{"formula": "La-Ni compound La₂Ni₃", "sg": "Cmce, No. 64", "case": "+1% strain applied along the [001] axis", "xc": "PBEsol", "volume [Å3/atom]": 18.4, "lab value": "unstrained La2Ni3 (Cmce): volume 19.68 Å³/atom (diffraction)"}
{"formula": "NaMoF₆ (sodium molybdenum fluoride)", "sg": "Fm-3m, No. 225", "xc": "PBEsol", "volume [Å3/atom]": 18.2, "lab value": "volume 17.19 Å³/atom (diffraction)"}
{"formula": "Na₂MnF₆ (sodium manganese fluoride)", "sg": "P-31m, No. 162", "xc": "PBEsol", "volume [Å3/atom]": 12.5}
{"formula": "Ag5Si3", "sg": "C2/m", "xc": "HSE06", "volume [Å3/atom]": 17.4}
{"formula": "Rh-Li-Zn-Ga compound RhLiZnGa", "sg": "Pm, No. 6", "case": "+1.5% strain applied along the [001] axis", "xc": "MACE-MPA-0 (machine-learned potential)", "volume [Å3/atom]": 14.3}
{"formula": "CoPd₂PtTe₆ (cobalt palladium platinum telluride)", "sg": "R-3, No. 148", "xc": "PBEsol", "volume [Å3/atom]": 22.3}
{"formula": "Y₂MnNi₄P₃ (yttrium manganese nickel phosphide)", "sg": "P-4m2, No. 115", "xc": "MACE-MPA-0 (machine-learned potential)", "volume [Å3/atom]": 14.5}
{"formula": "Hg₃SeTe₂", "sg": "I-4m2, No. 119", "case": "external pressure of 2 GPa", "xc": "Stillinger-Weber (force field)", "volume [Å3/atom]": 30.5}
{"formula": "Pb₂CdS₂Se", "sg": "Immm, No. 71", "xc": "PBEsol", "volume [Å3/atom]": 24.5}
{"formula": "GaInAs₂ (gallium indium arsenide)", "sg": "Pmc2₁, No. 26", "xc": "vdW-DF3-opt2", "volume [Å3/atom]": 26.0}
{"formula": "MgCu₂SiTe₄", "sg": "I-42m, No. 121", "xc": "r²SCAN", "volume [Å3/atom]": 27.8}
{"formula": "PtNiSi₂ (platinum nickel silicide)", "sg": "Pm, No. 6", "case": "+1.6% biaxial strain parallel to (001)", "xc": "r²SCAN", "volume [Å3/atom]": 13.7}
{"formula": "C₆FI₂N₃O₆", "sg": "C2, No. 5", "case": "external pressure of 0.5 GPa", "xc": "rVV10", "volume [Å3/atom]": 15.3}
{"formula": "orpiment (As₂S₃)", "case": "-3.6% strain applied along the [001] axis", "xc": "r²SCAN+D3(BJ)", "volume [Å3/atom]": 23.6, "lab value": "unstrained As2S3 (P21/c): volume 23.38 Å³/atom (diffraction)"}
{"formula": "BaYTi₂O₆ (barium yttrium titanium oxide)", "sg": "P4/mmm, No. 123", "xc": "r²SCAN", "volume [Å3/atom]": 12.1}
{"formula": "NbMoSi (niobium molybdenum silicide)", "sg": "Pnma, No. 62", "case": "external pressure of 15 GPa", "xc": "PBEsol", "volume [Å3/atom]": 14.4}